Computed values

At the r²SCAN level, cubic CuAgCs₂F₆ (space group No. 225) shows a ΔEf of -2.24 eV per atom.
In the lab, InLiI4 (P21/c) shows a volume of 40.04 Å³/atom (diffraction). At the GGA-PBE level, tetragonal InLiI₄ (space group No. 82) shows an atomic volume of 47.7 Å³ per atom.
At the GGA-PBE level, orthorhombic Sr₂BiO₆As (space group No. 36) shows an atomic volume of 17.2 Å³ per atom.
According to GGA-PBE, tetragonal Pt₄KB₄ (space group No. 87) has a ΔEf of -0.20 eV per atom.
At the r²SCAN level, MgPb5 (space group R-3) shows an atomic volume of 29.9 Å³ per atom.
According to GGA-PBE, orthorhombic PtNd (space group No. 63) (remark: 4f moments left out) has a net magnetic moment μ of 0.00 μB per atom.
At the r2SCAN+rVV10 level, hexagonal HgF₂ (space group No. 189) shows a net magnetic moment μ of 0.00 μB per atom.
At the r²SCAN level, tetragonal SnNa₂F₆ (space group No. 136) shows a net magnetic moment μ of 0.00 μB per atom.
According to r2SCAN+rVV10, orthorhombic MgAgN (space group No. 70) has an atomic volume of 13.2 Å³ per atom.
At the r2SCAN+rVV10, harmonic level, cubic PaCsSe₃ (space group No. 221) (element: Cs) shows a one-dimensional root-mean-square displacement of cesium at 0 K from r2SCAN of 0.0492 Å and a one-dimensional root-mean-square displacement of cesium at 298 K from r2SCAN of 0.143 Å.
According to r2SCAN+rVV10, monoclinic MoCdBr₆ (space group No. 5) has a calculated band-gap energy of 0.11 eV.
According to GGA-PBEsol, hexagonal Be₂ZnN₂ (space group No. 186) has a net magnetic moment μ of 0.00 μB per atom.
According to GGA-PBE, monoclinic BiAsO₃ (space group No. 11) has a ΔEf of -1.20 eV per atom.
According to r2SCAN+U, monoclinic Mn₂As₂O₇ (space group No. 5) has a ΔEf of -1.75 eV per atom.
According to r2SCAN+U, orthorhombic Fe₂SiO₄ (space group No. 62) has a net magnetic moment μ of 0.00 μB per atom.
Measurements on RuP4 (P21/c) find a band gap of 0.38 eV (r, CdP4 type, powder, 300 to 500 K, thermal gap, twice the resistivity activation energy, resistivity vs temperature). At the HSE06 level, monoclinic RuP₄ shows a calculated band-gap energy of 1.49 eV.
According to r2SCAN+rVV10, CsNa2TaSe4 (space group I-42m) has a ΔEf of -1.22 eV per atom.
When Mn2BaAs2 (I4/mmm) is measured, the ordered moment is 3.88 μB (tetragonal ThCr2Si2-type, for Mn, 10 K, neutron powder diffraction). According to r²SCAN, tetragonal Mn₂BaAs₂ (space group No. 139) has a site magnetic moment (max.) of 3.94 μB, a magnetisation μ0M of 0.00 T and an energy by which FM order is favored over the best competing order of -441 meV per magnetic atom.
According to r2SCAN+U, maricite-type FeNaPO₄ has a site magnetic moment (max.) of 3.41 μB, a magnetisation μ0M of 0.00 T and an energy by which FM order is favored over the best competing order of -3 meV per magnetic atom.
At the r2SCAN+rVV10 level, orthorhombic TaPtNiTe₂ (space group No. 62) shows a ΔEf of -0.43 eV per atom.
At the GGA-PBE level, triclinic Al₂Fe₃Si₃ (space group No. 2) shows a ρ of 5.17 g/cm3, an energy relative to competing phases of -39 meV per atom and a cohesive energy Ec of 4.89 eV per atom.
According to HSE06, orthorhombic AgSi₂P₃ (space group No. 44) has a calculated band-gap energy of 0.35 eV.
According to GGA-PBE, FeCoRuSi (space group F-43m) has an atomic volume of 12.1 Å³ per atom.
At the r2SCAN+rVV10 level, tetragonal TaTl₂CsTe₄ (space group No. 121) shows a ρ of 6.57 g/cm3, an energy relative to competing phases of 16 meV per atom and a cohesive energy Ec of 3.56 eV per atom.
According to GGA-PBE, orthorhombic Co₂YB₆ (space group No. 71) has a net magnetic moment μ of 0.00 μB per atom.
At the r²SCAN level, triclinic CrFeCu₂S₄ (space group No. 1) shows a ρ of 4.33 g/cm3, an energy relative to competing phases of 43 meV per atom and a cohesive energy Ec of 4.09 eV per atom.
At the r2SCAN+rVV10 level, tetragonal Cu₄MnP₂ (space group No. 136) shows a ΔEf of -0.16 eV per atom.
According to r²SCAN, U4CrSi3 (space group I4/mcm) (no spin) has a ΔEf of -0.23 eV per atom.
At the r2SCAN+rVV10 level, tetragonal Mn₂LiCsAs₂ (space group No. 99) shows a ΔEf of -0.65 eV per atom.
According to r²SCAN, tetragonal Be₂NaN₂ (space group No. 140) has a net magnetic moment μ of 0.20 μB per atom.
At the r²SCAN level, La2Ta4O13 (space group I4/mmm) shows an atomic volume of 13.0 Å³ per atom.
Experimentally, ReO2 (P21/c) has a formation enthalpy of -432.6 kJ/mol, or -1.495 eV/atom (monoclinic, 298 K). At the GGA-PBE level, monoclinic ReO₂ (space group No. 14) shows a ΔEf of -1.38 eV per atom.